DFT results

We ran r2SCAN+rVV10 on tritin tetroxide (#14) (+3.6% biaxial strain parallel to (100)) (remark: without LO-TO splitting) and found that its highest optical phonon frequency at Γ is 668 cm^-1. As measured, Sn3O4 (monoclinic, P21/c) has a highest zone-centre phonon of 700 cm⁻¹ (film, 295 K, Raman).

When KNaAsH (P3m1) is calculated with r2SCAN+D3(BJ)-ATM (remark: without LO-TO splitting), the highest optical phonon frequency at Γ is 1986 cm^-1.

When GaAlO₂ (#166) is calculated with PET-MAD-S 1.6 (machine-learned potential) (remark: without LO-TO splitting), the highest optical phonon frequency at Γ is 778 cm^-1.

When Ag₃TaSe₄ (#215) is calculated with PBEsol (remark: without LO-TO splitting), the highest optical phonon frequency at Γ is 250 cm^-1.

We ran PET-MAD-S 1.6 (machine-learned potential) on KBrI₂ (#194) (remark: without LO-TO splitting) and found that its highest optical phonon frequency at Γ is 172 cm^-1.

When Nb₃Au₂ (#139) (+1.5% uniaxial strain parallel to [100]) is calculated with PET-OMat-S (machine-learned potential) (remark: without LO-TO splitting), the highest optical phonon frequency at Γ is 232 cm^-1.

We ran PBEsol on TaCu₂In (#225) (remark: without LO-TO splitting) and found that its highest optical phonon frequency at Γ is 182 cm^-1.

We ran HSE06 on Y2LuAlO (P4/mmm) (at 15 GPa) (remark: without LO-TO splitting) and found that its highest optical phonon frequency at Γ is 538 cm^-1.